DFT results

Compound; Symmetry; System; Functional; Volume per atom [A^3/atom]; measured
periclase (MgO); -; -; PBE; 9.6; volume = 9.34 Å³/atom (diffraction)
HfTaNbN3; P3m1, #156; -; PBE; 11.2; -
ScGaO3; Cm; -0.8% biaxial strain in the (010) plane; r²SCAN; 11.1; -
In2Te5; I4/m, #87; -; PET-MAD-S 1.6 (machine-learned potential); 36.1; In2Te5 (C2/c): volume = 35.19 Å³/atom (diffraction)